{"compound": "Co2FeAl", "space_group": "Fm-3m", "method": "DFT-r2SCAN", "net magnetic moment μ [Bohr magnetons per atom]": 1.3, "experiment": "saturation moment per atom = 1.323 μB (L2_1 Heusler, partly disordered, SQUID magnetometry)"}
{"compound": "KNp2Te6", "space_group": "Immm", "system": "(001) plane strained biaxially by +1%", "method": "DFT-r2SCAN", "net magnetic moment μ [Bohr magnetons per atom]": 0.8}
{"compound": "Ni2ZrSnO6", "space_group": "R3", "system": "FM", "method": "DFT-HSE06", "net magnetic moment μ [Bohr magnetons per atom]": 0.4}
{"compound": "Chevrel-phase UMo6S8", "system": "(10-10) plane strained biaxially by +3%", "method": "DFT-PBEsol", "net magnetic moment μ [Bohr magnetons per atom]": 0.1}